Computed values

HSE06 hybrid DFT gives CdPo in F-43m a computed band gap of 0.18 eV.
r2SCAN+U gives alpha-SnO in P4/nmm a total magnetic moment per atom of 0.00 μ_B/atom.
vdW-DF-cx predicts that CaAgTeF in P4/nmm has a mean atomic volume of 20.3 Å3/atom.
r2SCAN meta-GGA predicts that GaEuBO4 in P6_3 has a calculated density of 5.84 g/cm³, a decomposition energy (negative if stable) of 99 meV per atom and an atomization energy per atom of 5.82 eV per atom.
HSE06 hybrid DFT gives elpasolite-type GaNaK2F6 in Fm-3m a ΔHf of -2.95 eV per atom.
r2SCAN+rVV10 gives BeCN2 in R-3m a total magnetic moment per atom of 0.00 μ_B/atom.
r2SCAN+U predicts that Cr2Li3O5 in P-1 has a ΔHf of -2.30 eV per atom.
r2SCAN meta-GGA gives RhO2H in P2_12_12_1 a total magnetic moment per atom of 0.00 μ_B/atom.
r2SCAN linear response, mean field predicts that MoBrCl2 in Cmcm has a linear-response MFA antiferromagnetic transition temperature T_N of 599 K.
r2SCAN+rVV10 gives CaSn2As2 in R-3m a total magnetic moment per atom of 0.00 μ_B/atom.
r2SCAN+rVV10 gives Gd4PbO4Br in P4_2/mmc a ΔHf of -2.98 eV per atom.
evGW0 from r2SCAN predicts that alpha-NaOH in Cmcm has a minimum vertical QP gap in eigenvalue-only self-consistent GW with fixed W (evGW0) of 7.27 eV.
derived from r2SCAN and from AFQMC on cohesion (with the RPA's size correction) predicts that rhombohedral Al4C3 in R-3m has a volume-normalised AFQMC cohesive energy of 0.480 eV/Å³.
r2SCAN+rVV10 predicts that Cs3Ni2O5 in Cm has a calculated density of 4.27 g/cm³ and an atomization energy per atom of 3.86 eV per atom.
r2SCAN meta-GGA predicts that Co2NaSe2 in I4/mmm has a maximum local magnetic moment of 2.19 Bohr magnetons, a saturation magnetisation μ_0M_s of 0.00 T, a magnitude of the spin polarization at the Fermi level of 0.0 % and an energy of the lowest non-ferromagnetic order relative to the ferromagnetic state of -7.5 meV per magnetic atom.
As measured, BiOBr (P4/nmm) has a formation enthalpy of -297 kJ/mol. r2SCAN+D4 predicts that PbFCl-type BiOBr has a ΔHf of -1.28 eV per atom.
r2SCAN meta-GGA gives MoHfP in P-62m a mean atomic volume of 15.6 Å3/atom.
r2SCAN meta-GGA predicts that SnNaF3 in R3m has a computed direct gap Eg^dir of 4.80 eV.
r2SCAN meta-GGA gives BiSrRbF6 in P-6 a calculated density of 5.96 g/cm³ and an atomization energy per atom of 4.38 eV per atom.
r2SCANh gives Ag3SrO4 in Pm-3n a calculated density of 7.15 g/cm³.
DFT (PBE) predicts that InPd2Hf2Sb in I-42d has a ΔHf of -0.64 eV per atom.
r2SCAN+rVV10 predicts that SnP2Se6 in R3 has a computed direct gap Eg^dir of 1.14 eV.
r2SCAN meta-GGA gives Rh2BaLi2 in I4/mmm a ΔHf of 0.06 eV per atom.
r2SCAN meta-GGA gives ThHgF6 in P-6m2 a total magnetic moment per atom of 0.00 μ_B/atom.
Measurements on Li2MgGeO4 (Pmn21) find a band gap of 5.47 eV (orthorhombic Pmn2_1, powder, 300 K, diffuse reflectance spectroscopy). GW (G0W0@r2SCAN) gives Li2MgGeO4 in Pmn21 (start: r²SCAN) a computed band gap of 7.21 eV.
r2SCAN meta-GGA gives W9Ce2O27 in Cmmm (remark: the magnetic order is undecided) a total magnetic moment per atom of 0.05 μ_B/atom.
r2SCAN+rVV10 gives Au3TlNa2Te3 in R-3c (no spin) a mean atomic volume of 27.2 Å3/atom.
r2SCAN+rVV10 gives PdTl2Br5Cl in I4 a total magnetic moment per atom of 0.00 μ_B/atom.
r2SCAN+rVV10 predicts that NbThSCl7 in P-1 has a calculated density of 3.71 g/cm³, a decomposition energy (negative if stable) of 57 meV per atom and an atomization energy per atom of 4.50 eV per atom.
r2SCAN+U predicts that CrBa4F10 in I4 has a ΔHf of -3.84 eV per atom.
r2SCAN meta-GGA gives RuMgLaSrO6 in P2_1/m a mean atomic volume of 12.2 Å3/atom.
r2SCAN+U+rVV10 predicts that RuMnBr5 in C2/m has a computed direct gap Eg^dir of 0.24 eV.